Na₃BN₂ [#139] by DFT-HSE06 => volume 14.1 Å³/atom; vs measured: Na3BN2 (P21/c): volume 13.87 Å³/atom (diffraction)